First-principles data

compound & space group & case & experimental value & theory & remark & result \\
\hline
Al4TeSe2S & R3m, no. 160 & - & - & PET-OMat-S+D3(BJ) (machine-learned potential) & - & formation energy per atom -0.6 eV atom⁻¹ \\
WC-type hafnium nitride & - & - & HfN (Fm-3m): volume 11.53 Å³/atom (diffraction) & DFT-PBEsol & - & atomic volume 12 Å³/atom \\
ordered WS1.5Se0.5 & - & 2D slab & - & PBE0@PBE & doubtful & ionization potential 5.9 eV \\
Cd2ZnN2 & I4/mmm & - & - & DFT-PBE & - & formation energy per atom 0.3 eV atom⁻¹ \\
AgCu2Ni & F-43m, no. 216 & in the AgCu2Al lattice & - & DFT (LDA) & - & net magnetic moment μ 0.0 μB per atom \\
Sc2AlN3 & Immm & - & - & PET-OMAD-S (machine-learned potential) & - & atomic volume 10 Å³/atom \\
Au2Pb & Fd-3m, no. 227 & biaxially strained by +0.8% in the (001) plane & - & DFT-r2SCAN & doubtful: the k-mesh, or the interpolation on it, may be too coarse & ρ 15.23 g/cm³; out-of-plane strain ε_⊥ for the (001) orientation -0.961 % \\
Cu2InGaO4 & P-3m1 & - & - & GW (G0W0@PBEsol) & - & calculated minimum direct band gap 2.293 eV \\
tantalum pentoxide & Pmmn, no. 59 & - & Ta2O5 (Pmmm): volume 12.73 Å³/atom (diffraction) & CHGNet 0.3.0+D3(BJ) (machine-learned potential) & - & atomic volume 14 Å³/atom \\
PtNiGeSi & Pm, no. 6 & -0.75% uniaxial strain parallel to [010] & - & DFT (LDA) & - & average DOS within approximately ±0.2 eV of the Fermi level 0.321 states/eV per atom \\
YbMg2SbBi & P3m1, no. 156 & -0.75% uniaxial strain parallel to [0001] & - & DFT-PBE & without LO-TO splitting & top zone-centre optical mode 226 cm⁻¹ \\
Mn3Co6Ga2Ge & P-3m1 & -4.5% uniaxial strain along [11-20], other dimensions held & - & DFT-PBE & - & largest local spin magnetic moment μ_spin 2.778 μ_B; uniaxial stress (tension positive) -18.48 GPa \\
TiNb2CN2 & P3m1, no. 156 & - & - & PET-OMAD-S (machine-learned potential) & - & formation energy per atom -1.2 eV atom⁻¹ \\
CaTaNb2O6 & Amm2 & - & - & DFT-PBEsol & - & ρ 6.758 g/cm³; mean distance to the closest neighbouring atom 2.016 Å; lattice parameter a 2.895 Å; lattice constant b 11.66 Å; cell parameter along the c axis 7.321 Å; mean Ca-site bond distance (CN = 12) 2.730 Å \\
K2ZrWO6 & P4/mmm, no. 123 & biaxially strained by -2.4% in the (100) plane & - & DFT-PBEsol & - & calculated energy gap 0.0 eV \\
InGaAsBi & Pmm2, no. 25 & - & - & PET-OMAD-S (machine-learned potential) & - & lowest optical phonon frequency at Γ (imaginary shown as negative) 38.35 cm⁻¹ \\
copper pyroarsenate & C2, no. 5 & biaxially strained by -2% in the (100) plane & unstrained Cu2As2O7 (monoclinic): density 4.67 g/cm³ & DFT-PBE & not the ground state & lattice parameter a 7.585 Å; lattice constant b 8.181 Å; cell parameter along the c axis 4.924 Å; ρ 4.544 g/cm³; mean distance to the closest neighbouring atom 1.741 Å; shortest As nearest-neighbour distance 1.679 Å \\
Pd3Ni3Mn2N2 & P4mm & - & - & MACE-MPA-0 (machine-learned potential) & - & atomic volume 12 Å³/atom \\
ordered Zr0.25Hf0.75N & C2/m, no. 12 & - & - & DFT-r2SCAN & - & average DOS within approximately ±0.2 eV of the Fermi level 0.303 states/eV per atom \\
NbRuCo2 & P4/mmm & - & - & DFT-PBE & - & formation energy per atom -0.2 eV atom⁻¹ \\
ScInGa4Al2N8 & I-4m2, no. 119 & - & - & PET-OMAD-S (machine-learned potential) & - & atomic volume 12 Å³/atom \\
CdRh2O4 & Fd-3m, no. 227 & in the ZnRh2O4 lattice & - & DFT-PBE & doubtful & ⟨ε_∞⟩ 8.662; mean long-wavelength refractive index 2.943 \\
ordered Sc0.8In0.2N & C2/m, no. 12 & -1% uniaxial strain parallel to [100] & - & PET-OMat-S (machine-learned potential) & - & atomic volume 12 Å³/atom \\
In2BiBr & Imm2 & +2.25% biaxial strain in the (001) plane, other dimensions held & - & DFT-PBE & - & calculated energy gap 0.0 eV \\
NiSb2O4 & P42/mbc & - & volume 14.79 Å³/atom (diffraction) & PBE+U & - & atomic volume 16 Å³/atom \\
bismuth antimonate & P2_1/c, no. 14 & - & - & DFT-PBEsol & - & formation energy per atom -1.3 eV atom⁻¹ \\
RbKH4N2 & Pm, no. 6 & -0.75% uniaxial strain parallel to [100] & - & DFT (LDA) & - & longest K bond length in the first coordination shell 3.001 Å; average Poisson strain 0.212 % \\
SrAl2HfO6 & R32, no. 155 & at a pressure of 8 GPa & - & DFT-r2SCAN & - & electron effective mass m* 0.80 mₑ \\
cubic perovskite potassium nickel trifluoride & Pm-3m, no. 221 & (001) in-plane biaxial strain of +3%, no out-of-plane cell relaxation & unstrained KNiF3 (perovskite, Pm-3m): ordered moment 1.9 μB (for Ni, neutron diffraction) & DFT-PBE & - & highest Γ-point phonon frequency of the simulation cell 418.9 cm⁻¹; largest local spin magnetic moment μ_spin 1.572 μ_B; elastic strain energy 12.21 meV per atom; ⟨σ_∥⟩ (tension positive) 4.498 GPa \\
LaCo2Ge2 & I4/mmm, no. 139 & - & - & DFT-PBE & - & average DOS within approximately ±0.2 eV of the Fermi level 0.927 states/eV per atom; unscreened plasma energy averaged over polarisation directions 3.671 eV; free-carrier plasma energy in the ab plane 2.934 eV; bare c-axis plasma frequency ω_p,c 4.817 eV; ρ × λ (directional average) 14.01 10⁻¹⁶ Ω m²; bulk resistivity × MFP, basal plane 18.84 10⁻¹⁶ Ω m² \\
Cs2PtH6 & Fm-3m, no. 225 & - & - & DFT-PBEsol & - & Hill-averaged Poisson ratio 0.323; v_L (polycrystal) 2.180 km s⁻¹; transverse acoustic velocity v_T in polycrystalline form 1.115 km s⁻¹; Debye characteristic temperature from elastic data 138.9 K \\
ordered Si0.5Ge0.25Sn0.25 & R3m, no. 160 & +1% uniaxial strain parallel to [0001] & - & DFT-PBE & - & atomic volume 25 Å³/atom \\